{"compound": "intermetallic Pt₆PdSn", "space_group": "P4/mmm", "system": "V_{Sn}⁰ defect, pure-element reservoirs, 32-atom supercell", "method": "MS-B86bl", "remark": "doubtful: it includes the strain energy of another functional's geometry", "E_form [eV]": 2.59}
{"compound": "CaMgBi", "system": "(100) film, about 9 Å thick (on the ordered crystal's own axes)", "method": "PBEsol+D3(BJ)", "near-Fermi-level density of states (DOS, window half-width ≈ 0.2 eV) [states/eV per atom]": 0.342}
{"compound": "cesium metazirconate (Cs₂ZrO₃)", "space_group": "Cmcm", "system": "Ti_{Zr} defect, 1/6 substitution", "method": "v2-sregTM", "calculated largest energy gap near the Fermi level [eV]": 3.883, "calculated E_gap (HOMO-LUMO) [eV]": 3.883}
{"compound": "zirconium aluminum nitride Zr₄AlN₂", "space_group": "Cmcm", "method": "r2SCAN", "near-Fermi-level density of states (DOS, window half-width ≈ 0.4 eV) [states/eV per atom]": 0.390}
{"compound": "VPt4Pd2", "space_group": "C2/m", "method": "r2SCAN+SOC", "near-Fermi-level density of states (DOS, window half-width ≈ 0.2 eV) [states/eV per atom]": 0.910}
{"compound": "intermetallic Ca₂MgCu₃Sn₄", "space_group": "C222", "system": "Li_{Ca} defect, 1/6 substitution", "method": "PBEsol", "substitutional energy [eV]": 1.64}
{"compound": "calcium nickel arsenide Ca₆NiAs₂", "space_group": "P6̄2m", "system": "(101̄0) surface, 6.8-Å-thick slab", "method": "r2SCAN+rVV10", "workfunction [eV]": 2.71}
{"compound": "MgZnSSe", "space_group": "Cm", "system": "Cu substituting for Zn (site 1 of 3), 1 in 9", "method": "PBEsol", "net spin magnetisation per cell [μB]": 0.998, "largest single-site spin moment (m_max) [μB]": 0.283}
{"compound": "Rb2P3", "space_group": "Fmmm", "system": "neutral P vacancy (site 2 of 2), 30-atom cell", "method": "DD-r2SCANH", "remark": "doubtful", "calculated largest energy gap near the Fermi level [eV]": 1.331}
{"compound": "magnesium cadmium zinc telluride MgCdZn₃Te₅", "system": "slab cut parallel to the (010) plane, thickness: approx. 9 Å, indexing: ordered cell, substitution: O for outermost Te", "method": "HISS", "calculated electronic band gap [eV]": 2.39}
{"compound": "Bi3 Cl2 Sb9 Se10 Te6", "space_group": "P1", "system": "middle impurity pair", "method": "OFR2", "remark": "doubtful: it includes the strain energy of another functional's geometry", "energy change ΔE on forming the pair from isolated defects [eV]": -0.019}
{"compound": "NiO2", "system": "sheet", "method": "AM05", "ionization potential [eV]": 7.90}
{"compound": "As2 Ga5 In3 P6", "space_group": "R3m", "system": "V_{In}⁰ defect (site 2 of 3), supercell of 48 atoms", "method": "LDA", "calculated E_gap (HOMO-LUMO) [eV]": 0.000}
{"compound": "Zr3GeN2", "space_group": "P63/mmc", "method": "HSE06", "near-Fermi-level density of states (DOS, window half-width ≈ 0.4 eV) [states/eV per atom]": 0.280}
{"compound": "Al2 As1 In3 N3 P1", "space_group": "Pm", "method": "PET-OMAD-S (machine-learned potential)", "E_form [eV per atom]": -0.22}
{"compound": "S5 Te1 Zr3", "space_group": "P31m", "system": "nanosheet, layer count 1", "method": "MGGAC", "E_vac − E_CBM [eV]": 5.27}
{"compound": "S3 Te1 W2", "space_group": "P3m1", "system": "As_{S} defect (site 2 of 6), 1/18 substitution", "method": "rev-vdW-DF2", "substitutional energy [eV]": 1.78}
{"compound": "AgCu2Al", "space_group": "P4mm", "system": "neutral Al vacancy, 32-atom cell, from the pure elements", "method": "r2SCAN+SOC", "remark": "doubtful: it includes the strain energy of another functional's geometry", "E_form [eV]": 1.25}
{"compound": "In4Al4P3As5", "space_group": "Cm", "system": "neutral In vacancy (site 4 of 4), 32-atom cell", "method": "HSE06", "remark": "doubtful: the moment doesn't fit the electron count, so bands are partly filled on this k-mesh", "calculated largest energy gap near the Fermi level [eV]": 0.828, "calculated E_gap (HOMO-LUMO) [eV]": 0.000, "net spin magnetisation per cell [μB]": 2, "largest single-site spin moment (m_max) [μB]": 0.348}
{"compound": "zirconium titanium tin telluride ZrTiSn₂Te₈", "space_group": "Cm", "method": "mBEEF", "remark": "doubtful: it includes the strain energy of another functional's geometry", "TiSnTe₄–ZrSnTe₄ mixing energy (Cmc21 endmembers as reference) [meV/atom]": 1.698}
{"compound": "intermetallic NbW₂Mo₅", "space_group": "I4/mmm", "method": "r2SCAN", "a-axis lattice constant [Å]": 6.342, "lattice parameter c [Å]": 6.336, "density ρ [g/cm^3]": 12.25, "mean nearest-neighbor separation [Å]": 2.745, "mean Nb–neighbor distance (8 nearest neighbors) [Å]": 2.745}
{"compound": "strontium orthovanadate (Sr₃V₂O₈)", "space_group": "C2", "system": "(100) surface, 8.7-Å-thick slab", "method": "HSE06", "E_vac − E_CBM [eV]": 2.16}
{"compound": "FePt4", "space_group": "I4/m", "system": "(110) surface, 4.3 Å film", "method": "PBEsol", "total magnetic moment per atom [μ_B/atom]": 0.91}
{"compound": "fluorite-type platinum dialuminide (311)", "system": "10.7-Å-thick slab", "method": "BEEF-vdW", "remark": "doubtful: it includes the strain energy of another functional's geometry", "surface energy γ [J/m^2]": 1.70}
{"compound": "VCo4Ni", "space_group": "C2/m", "method": "r2SCAN", "remark": "doubtful", "mean Ni–neighbor distance (12 nearest neighbors) [Å]": 2.483, "mean Co–neighbor distance (12 nearest neighbors) [Å]": 2.496}
{"compound": "zinc vanadium oxide ZnVO₃", "space_group": "P1̄", "method": "r2SCAN", "remark": "doubtful", "directionally averaged hole effective mass (harmonic mean) [m0]": 5.843}
{"compound": "Pd2CuAl3", "space_group": "P-3m1", "method": "LDA", "near-Fermi-level density of states (DOS, window half-width ≈ 0.2 eV) [states/eV per atom]": 0.214}
{"compound": "Pt2AuCu9", "space_group": "P4/mmm", "method": "HSE06", "near-Fermi-level density of states (DOS, window half-width ≈ 0.4 eV) [states/eV per atom]": 0.196}
{"compound": "Al2WO6", "space_group": "P-31m", "system": "(11-20) surface, 9.5 Å film", "method": "revTPSS", "ionization potential [eV]": 7.45}
{"compound": "titanium nitride Ti₅N₂", "space_group": "P1̄", "method": "LDA", "near-Fermi-level density of states (DOS, window half-width ≈ 0.4 eV) [states/eV per atom]": 0.733}
{"compound": "CaSnO3", "space_group": "R-3", "system": "Re substituting for Sn, 1 in 8", "method": "CAM-B3LYP", "remark": "doubtful", "calculated largest energy gap near the Fermi level [eV]": 5.471, "expt.": "undoped CaSnO3 (R-3): band gap 4.4 eV (powder, optical absorption)"}
{"compound": "magnesium cadmium mercury telluride Mg₂CdHgTe₄", "space_group": "Amm2", "method": "r2SCAN", "a-axis lattice constant [Å]": 4.622, "unit-cell parameter b [Å]": 9.239, "lattice parameter c [Å]": 12.95}